Cu2CdSiSeS3 (space group Cm, No. 8) by DFT-r2SCAN → static dielectric constant ε0 10
MgCoCr4O8 (space group F-43m) by r2SCAN+U and HSE06 → static dielectric constant ε0 9
KCa(NH2)3 (space group P21/c, No. 14) by DFT-r2SCAN → static dielectric constant ε0 9
ordered Ba0.75Sr0.25MgF4 (space group Cm, No. 8) by DFT-r2SCAN → static dielectric constant ε0 11
Y4CoCr3O12 (space group P-1, No. 2) by r2SCAN+U and HSE06 → static dielectric constant ε0 16
Ruddlesden–Popper Sr3Ti2O7 by DFT-r2SCAN → static dielectric constant ε0 133; vs observed: static permittivity = 57.9 (Ruddlesden-Popper n=2, ceramic, 300 K, dielectric measurement)
TlCu(SO4)(OH) (space group P21/m, No. 11) by r2SCAN+rVV10 and HSE06 → static dielectric constant ε0 16
perovskite SrGeO3 by DFT-r2SCAN → static dielectric constant ε0 20; vs observed: static permittivity = 100 (perovskite, approximate, powdered compact, capacitance at 100 kHz, decompressed high-pressure phase, far-IR reflectivity and capacitance)
Pt3P2S8 (space group P-3m1) by r2SCAN and r2SCAN+rVV10 → static dielectric constant ε0 7
Sr4CrTaO8 (space group Cmmm, No. 65) by r2SCAN+U and HSE06 → static dielectric constant ε0 18
cadmoselite (CdSe) by r2SCAN and r2SCAN+rVV10 → static dielectric constant ε0 10; vs observed: static permittivity = 10.2 (hexagonal)
Sr4SbAsO (space group I4mm, No. 107) by r2SCAN and r2SCAN+rVV10 → static dielectric constant ε0 18
Ba3Nb2O2(PO4)4 (space group P-1, No. 2) by DFT-r2SCAN → static dielectric constant ε0 10
Ca3BiP (space group Pnma, No. 62) by r2SCAN and r2SCAN+rVV10 → static dielectric constant ε0 20
KZn4Sb3O12 (space group R3, No. 146) by DFT-r2SCAN → static dielectric constant ε0 10
PdV2O6 (space group C2/c, No. 15) by DFT-r2SCAN → static dielectric constant ε0 10